Relaxed structures from a DFT study of Bi on Be's site in BeO (P63mc)

They can include metastable forms and reference structures, such as a clean host or a free molecule. Learned potentials proposed many of the starting structures, and made any amorphous part.

A periodic cell (Be51BiO52, atomic moments summing to 0.8 μB), relaxed in r2SCAN with forces of up to 0.12 eV/Å left:
104
Lattice="6.7271 6.991 0 -2.6908 9.3213 0 4.0363 2.3303 8.741" pbc="T T T"
Be 2.735 10.883 0.009
Be 1.335 13.174 0.002
Be 3.999 13.251 0.008
Bi 0.14 1.578 0.11
O -0.003 6.213 1.65
O 4.048 8.542 1.647
O -1.345 8.569 1.647
O 5.404 10.873 1.648
O 1.341 3.899 1.681
O 4.03 3.87 1.662
O 2.698 6.223 1.659
O 5.365 6.227 1.663
O 1.341 8.547 1.651
O 0.011 10.856 1.677
O 2.716 10.879 1.662
O 4.027 13.223 1.66
Be 2.688 3.103 2.198
Be 4.028 5.425 2.192
Be 1.349 5.456 2.186
Be 0.006 7.763 2.185
Be 2.689 7.775 2.181
O 6.731 8.55 2.245
Be 1.369 10.091 2.188
Be 4.057 10.092 2.187
Be 2.689 12.432 2.195
Be 5.381 12.442 2.185
Be 4.028 14.778 2.183
Be 5.326 7.741 2.326
Be -1.276 10.063 2.366
Be 6.734 10.177 2.355
O 4.029 5.42 3.85
O 1.343 5.459 3.819
O 0 7.761 3.83
O 2.682 7.781 3.824
O 1.361 10.088 3.82
O 4.054 10.092 3.832
O 2.688 12.429 3.848
O 5.379 12.437 3.825
O 4.04 14.773 3.823
O 2.687 3.104 3.856
O 5.313 7.735 3.939
O 6.718 10.179 3.948
O 8.135 7.724 3.95
Be 2.674 6.233 4.34
Be 2.7 10.851 4.34
Be 4.049 13.221 4.342
Be 1.345 3.927 4.389
Be 4.031 3.877 4.388
Be 5.383 6.199 4.388
Be 1.339 8.542 4.366
Be 4.012 8.543 4.408
Be 6.723 8.549 4.365
Be 0.033 10.859 4.393
Be 5.362 10.903 4.414
Be 6.727 13.209 4.367
Be 5.395 15.509 4.412
O 5.415 6.214 6
O 2.652 6.25 5.957
O 1.332 8.548 6.013
O 4.028 8.535 6.043
O 6.733 8.555 6.032
O 2.692 10.822 5.96
O 5.354 10.888 6.045
O 8.045 10.92 5.989
O 4.072 13.217 5.966
O 6.729 13.213 6.015
O 5.386 15.516 6.037
O 6.74 17.836 5.994
O 4.045 3.883 6.096
Be 2.789 12.358 6.443
Be 4.016 5.545 6.459
Be 1.341 10.097 6.539
Be 9.321 10.054 6.49
Be 8.072 12.445 6.538
Be 4.047 14.748 6.545
Be 2.669 7.79 6.556
Be 5.397 7.772 6.559
Be 8.067 7.753 6.558
Be 4.037 10.076 6.565
Be 6.711 10.108 6.559
Be 5.402 12.436 6.563
Be 6.728 14.758 6.563
O 3.965 5.89 8.007
O 8.992 9.887 8
O 3.115 12.142 7.995
O 6.74 5.412 8.19
O 8.031 7.686 8.216
O 5.424 7.796 8.216
O 2.623 7.862 8.212
O 4.069 10.005 8.212
O 6.638 10.106 8.212
O 5.483 12.437 8.219
O 8.098 12.438 8.2
O 6.732 14.76 8.216
O 8.056 17.122 8.2
Be 5.402 6.267 8.728
Be 4.051 8.514 8.738
Be 9.329 8.509 8.715
Be 6.728 8.554 8.738
Be 2.763 10.758 8.714
Be 5.36 10.868 8.739
Be 7.971 10.852 8.708
Be 4.148 13.178 8.727
Be 9.36 13.336 8.718
